{"formula": "rhombohedral EuOH", "sg": "No. 166", "xc": "DFT-LDA", "magnetic moment per atom [μB per atom]": 2.00}
{"formula": "cubic Nb3CrC4", "sg": "No. 221", "xc": "HSE06 hybrid DFT", "magnetic moment per atom [μB per atom]": 0.29}
{"formula": "orthorhombic Ba2CoO3", "sg": "No. 71", "xc": "DFT-LDA", "magnetic moment per atom [μB per atom]": 0.25}
{"formula": "tetragonal Cu2MnSiSe4", "sg": "No. 121", "case": "+1.6% biaxial strain in the (001) plane, other dimensions held", "xc": "DFT-LDA", "magnetic moment per atom [μB per atom]": 0.62}
{"formula": "orthorhombic Co5Si", "sg": "No. 38", "xc": "AM05", "magnetic moment per atom [μB per atom]": 1.11}
{"formula": "Co4AlInGaGe", "sg": "Pmm2", "xc": "optB86b-vdW", "magnetic moment per atom [μB per atom]": 0.22}
{"formula": "fct CoPt", "case": "+1.2% uniaxial strain along [110]", "xc": "BEEF-vdW", "magnetic moment per atom [μB per atom]": 1.15, "experimental value": "unstrained CoPt (P4/mmm): net moment 1.2 μB/atom"}
{"formula": "orthorhombic Co2RhNi3Cd6", "sg": "No. 71", "xc": "r2SCAN meta-GGA", "magnetic moment per atom [μB per atom]": 0.29}
{"formula": "orthorhombic Mn5Ga", "sg": "No. 65", "xc": "WC", "magnetic moment per atom [μB per atom]": 0.56}
{"formula": "cubic RuNiMgGa", "sg": "No. 216", "case": "on the lattice of RuNiZnGa", "xc": "r2SCAN meta-GGA", "magnetic moment per atom [μB per atom]": 0.00}
{"formula": "cubic Cs2KMoF6", "sg": "No. 225", "xc": "DFT (PBEsol)", "magnetic moment per atom [μB per atom]": 0.30}
{"formula": "tetragonal NdPdGa6", "sg": "No. 123", "xc": "HSEsol", "magnetic moment per atom [μB per atom]": 0.45}
{"formula": "hexagonal manganese monotelluride", "sg": "No. 186", "case": "on the lattice of CdTe", "xc": "r2SCAN meta-GGA", "magnetic moment per atom [μB per atom]": 2.50}
{"formula": "rhombohedral Ba3NiO4", "sg": "No. 167", "case": "-2.4% uniaxial strain along [11-20]", "xc": "DFT (PBEsol)", "magnetic moment per atom [μB per atom]": 0.25}
{"formula": "orthorhombic Mn5Si", "sg": "No. 65", "xc": "MS-B86bl", "remark": "doubtful", "magnetic moment per atom [μB per atom]": 0.40}
{"formula": "Sr2RuAlO6", "sg": "Fm-3m", "case": "+1.5% biaxial strain in the (001) plane", "xc": "DFT-LDA", "remark": "not the ground state", "magnetic moment per atom [μB per atom]": 0.18}
{"formula": "monoclinic FeCo2Ni5", "sg": "No. 10", "xc": "r2SCAN meta-GGA", "magnetic moment per atom [μB per atom]": 1.26}
{"formula": "orthorhombic MnPt5", "sg": "No. 65", "case": "-1% biaxial strain in the (010) plane", "xc": "r2SCAN+rVV10", "magnetic moment per atom [μB per atom]": 0.88}
{"formula": "Fe2Ni2Tl", "sg": "R-3m", "xc": "DFT (PBEsol)", "magnetic moment per atom [μB per atom]": 1.23}
{"formula": "monoclinic Rh3CoGa2", "sg": "No. 10", "xc": "DFT-LDA", "magnetic moment per atom [μB per atom]": 0.44}
{"formula": "CaLaRhCo", "sg": "Amm2", "xc": "optB88-vdW", "magnetic moment per atom [μB per atom]": 0.15}
{"formula": "rhombohedral InCrO2", "sg": "No. 166", "xc": "HSE06 hybrid DFT", "magnetic moment per atom [μB per atom]": 0.75}
{"formula": "L12 CrPt3", "sg": "Pm-3m", "xc": "TM", "magnetic moment per atom [μB per atom]": 0.70, "experimental value": "saturation moment per atom 0.545 μB (Cu3Au type, 0 K, ordered state)"}
{"formula": "tetragonal V2WIn", "sg": "No. 123", "case": "on the lattice of Ti2WIn", "xc": "LDA (VWN)", "magnetic moment per atom [μB per atom]": 0.00}